1T-TiSe2 | LDA, Reuss's bound, as under hydrostatic pressure | incompressibility: 46 GPa
BaB6 (space group Pm-3m) | HSEsol | incompressibility: 156 GPa
alpha-WB | HSE06 hybrid DFT | incompressibility: 373 GPa [measured: bulk modulus = 381 GPa (powder, radial X-ray diffraction in a diamond anvil cell to 36 GPa)]
chalcopyrite CuGaS2 | rVV10, under hydrostatic pressure | incompressibility: 74 GPa [measured: bulk modulus = 96 GPa (gallite, isothermal, static compression)]
fcc Ir (space group Fm-3m) | HSE06 hybrid DFT | incompressibility: 399 GPa [measured: bulk modulus = 360 GPa (fcc)]
NiO (space group Fm-3m) | r2SCAN+D3 (remark: D3 may have made this false) | incompressibility: 235 GPa [measured: bulk modulus = 185 GPa (from the lattice parameter under pressure)]
V6O13 (space group C2/m) | PBE+U | incompressibility: 152 GPa
ZnSe | r2SCAN, Reuss's bound at 300 K | incompressibility: 63 GPa [measured: bulk modulus = 62.4 GPa]
C15 CeAl2 | BLYP | incompressibility: 57 GPa [measured: bulk modulus = 69 GPa]
fcc Ca | DFT-LDA | incompressibility: 19 GPa [measured: bulk modulus = 16.8 GPa (compressibility)]
chalcopyrite CuAlS2 | BLYP | incompressibility: 68 GPa [measured: bulk modulus = 94 GPa (chalcopyrite)]
hexagonal La2O3 | RPBE | incompressibility: 105 GPa [measured: bulk modulus = 113 GPa (A-type hexagonal)]